Within hybrid DFT (HSE06), a (010) slab of Sr<sub>2</sub>CaAu (Pnma, No. 62) (d<sub>slab</sub> = 15.5 Å) is found to have an average DOS within approximately ±0.2 eV of the Fermi level of 0.775 states/eV per atom. A freestanding sheet of TaMoReSe<sub>6</sub> (Cm, No. 8) (3-layer-thick film) was studied in r2SCAN+D3(BJ) (remark: doubtful), where its electron affinity χ equals 4.27 eV. A (110) slab of V<sub>2</sub>AuS<sub>4</sub> (Imm2, No. 44) (d<sub>slab</sub> = 12.3 Å) was studied in DFT (r2SCAN), where its electron affinity χ equals 4.81 eV. Within hybrid DFT (HSE06), triclinic double perovskite strontium magnesium molybdenum oxide is found to have a computed widest band gap in the vicinity of the Fermi level of 3.648 eV and a computed gap between the highest occupied and lowest unoccupied levels of 3.648 eV. In the lab, it shows an optical gap of 2.7 eV (at room temperature, from the onset of optical absorption). Nb<sub>3</sub>W<sub>4</sub> (R-3m, No. 166) was studied in PET-MAD-S 1.6 (machine-learned potential), where its formation energy per atom equals -0.05 eV per atom. Within DFT-PBEsol, Si<sub>As</sub> in Sr<sub>2</sub>SbSnAs (P-1, No. 2) (1/6 substitution) (remark: doubtful: the moment doesn't fit the electron count, so bands are partly filled on this k-mesh) is found to have a cell spin magnetic moment of 0.670 Bohr magnetons and a largest atomic spin magnetic moment of 0.121 Bohr magnetons. Within DFT (r2SCAN), a (11-20) slab of Ir<sub>2</sub>Co<sub>3</sub>Ag (P3m1, No. 156) (d<sub>slab</sub> = 4.0 Å) is found to have a net magnetization of 1.23 Bohr magnetons per atom. CoPt<sub>3</sub>Ni<sub>2</sub>Cu<sub>2</sub>Al<sub>8</sub> (I4mm, No. 107) was studied in DFT (r2SCAN), where its formation energy per atom equals -0.70 eV per atom. Within hybrid DFT (HSE06), Ga substituting for Al in Co2AlGe (Fm-3m) (1 in 8) (remark: doubtful: it includes the strain energy of another functional's geometry) is found to have a substitution energy of 0.86 eV. ZnTiSiO5 (Cc) was studied in DD-r2SCANH, where its computed widest band gap in the vicinity of the Fermi level equals 6.067 eV and its computed gap between the highest occupied and lowest unoccupied levels equals 6.067 eV. YCoGe (P4/nmm, No. 129) was studied in N12, where its average DOS within approximately ±0.4 eV of the Fermi level equals 0.908 states/eV per atom. A (100) slab of Mg<sub>2</sub>YGa<sub>4</sub> (C2/c, No. 15) (d<sub>slab</sub> = 8.1 Å) was studied in DFT-PBEsol, where its average distance from each atom to its closest neighbor equals 2.691 angstrom, its slab thickness between the outermost nuclei equals 6.003 angstrom and its shortest interatomic distance equals 2.494 angstrom. B20 cobalt monosilicide was studied in hybrid DFT (HSE06), where its computed widest band gap in the vicinity of the Fermi level equals 0.218 eV and its computed gap between the highest occupied and lowest unoccupied levels equals 0.000 eV. ScHfP2 (R-3m) was studied in PET-MAD-S 1.6 (machine-learned potential), where its lowest zone-center optical phonon frequency (negative if imaginary) equals 146.0 1/cm. Neutral Ag<sub>In</sub> in Pd<sub>2</sub>Au<sub>3</sub>AgIn<sub>3</sub> (P-62m, No. 189) (27-atom supercell) was studied in r2SCAN+rVV10, where its average DOS within approximately ±0.4 eV of the Fermi level equals 0.324 states/eV per atom. Within DFT (LDA), a slab cut parallel to the (100) plane of Pt<sub>4</sub>Ni<sub>4</sub>Ga (about 8 Å thick, orientation given in the ordered crystal's axes, with cobalt in place of the outermost nickel) is found to have an average DOS within approximately ±0.2 eV of the Fermi level of 1.402 states/eV per atom, a spin polarisation in the vicinity of the Fermi level of -59.25 % and a largest atomic spin magnetic moment of 1.767 Bohr magnetons. geikielite (MgTiO3) (R-3) was studied in PBEsol+DMFT, where its maximum PM-phase persistent d-shell moment equals 0.000 Bohr magnetons and its highest instantaneous on-site magnetic moment of the d electrons equals 1.168 Bohr magnetons. Nb<sub>Ti</sub> in TiVAl<sub>2</sub> (P4/mmm, No. 123) (1/9 substitution) was studied in DFT (r2SCAN), where its unit cell dimension a equals 2.731 angstrom, its unit cell dimension c equals 8.079 angstrom, its mean dopant-site bond length (CN = 12) equals 2.817 angstrom and its volumetric strain based on volume per atom equals 0.263 %. Co<sub>2</sub>Cu<sub>5</sub> (I4/mmm, No. 139) was studied in MACE-MPA-0 (machine-learned potential), where its elastic stiffness c44 equals 86.38 GPa, its Poisson's ratio (Hill) equals 0.317, its longitudinal sound speed in the polycrystalline material equals 4.992 km s⁻¹, its transverse elastic wave velocity in the polycrystal equals 2.582 km s⁻¹ and its Debye temperature from elastic constants equals 378.4 K. Bi substituting for Cu in Sr2CuO3 (Immm) (1 in 5) was studied in N12 (remark: doubtful: the average over energy may be far from the value at the Fermi level itself, and can even change the other way), where its average DOS within approximately ±0.4 eV of the Fermi level equals 0.161 states/eV per atom. Within hybrid DFT (HSE06), a (11-20) slab of NiAuSnBi (P3m1, No. 156) (d<sub>slab</sub> = 6.3 Å) is found to have an average DOS within approximately ±0.2 eV of the Fermi level of 0.505 states/eV per atom. Within SCAN+rVV10, a (110) slab of VAlO<sub>3</sub> (P2<sub>1</sub>/m, No. 11) (d<sub>slab</sub> = 10.4 Å) (remark: not the ground state) is found to have an electron affinity χ of 4.03 eV. Within MS-PBEl, Ni<sub>Hg</sub> in cubic mercury(II) telluride (F-43m, No. 216) (1/16 substitution) (remark: doubtful: it includes the strain energy of another functional's geometry) is found to have a substitution energy of 0.88 eV. Within hybrid DFT (HSE06), Zn<sub>Au</sub> in Cs<sub>5</sub>AuO<sub>2</sub>Se (P4/mmm, No. 123) (1/4 substitution) (remark: doubtful) is found to have a cell spin magnetic moment of 1 Bohr magnetons. Within DFT-PBEsol, Ti<sub>2</sub>Cr<sub>2</sub>C<sub>3</sub>N (R-3m, No. 166) (remark: without LO-TO splitting) is found to have an ω<sub>max</sub>(Γ) of 715 1/cm. Tl<sub>Hg</sub> in Cs<sub>2</sub>K<sub>2</sub>HgSb<sub>2</sub> (R-3m, No. 166) (1/4 substitution) was studied in DFT-PBEsol, where its cell spin magnetic moment equals 0.926 Bohr magnetons and its largest atomic spin magnetic moment equals 0.058 Bohr magnetons. Within hybrid DFT (HSE06), a slab cut parallel to the (100) plane of CrP<sub>2</sub> (chromium diphosphide) (roughly 7 Å in thickness, outermost Cr sites occupied by W) is found to have an average DOS within approximately ±0.2 eV of the Fermi level of 0.313 states/eV per atom. A (10-10) slab of Zr<sub>2</sub>MoB<sub>6</sub> (P6/mmm, No. 191) (d<sub>slab</sub> = 9.3 Å) was studied in r2SCAN+SOC, where its WF equals 4.12 eV. Within hybrid DFT (HSE06), CaMg<sub>2</sub>Au<sub>3</sub> (P4/mmm, No. 123) is found to have a cell volume per atom of 19.8 Å³/atom. A (100) slab of RhPt<sub>2</sub>Zn (I4/mmm, No. 139) (d<sub>slab</sub> = 5.8 Å) was studied in WC (remark: doubtful: it includes the strain energy of another functional's geometry), where its specific surface energy equals 2.28 J/m2. Within r2SCAN+D3(BJ), a (001) slab of Lu<sub>2</sub>ZrO<sub>5</sub> (Cmcm, No. 63) (d<sub>slab</sub> = 10.7 Å) is found to have an electron affinity χ of 1.11 eV. A (100) slab of Li<sub>2</sub>BaAs<sub>2</sub> (I4/mmm, No. 139) (d<sub>slab</sub> = 13.5 Å) was studied in TM (remark: doubtful: it includes the strain energy of another functional's geometry), where its specific surface energy equals 0.94 J/m2.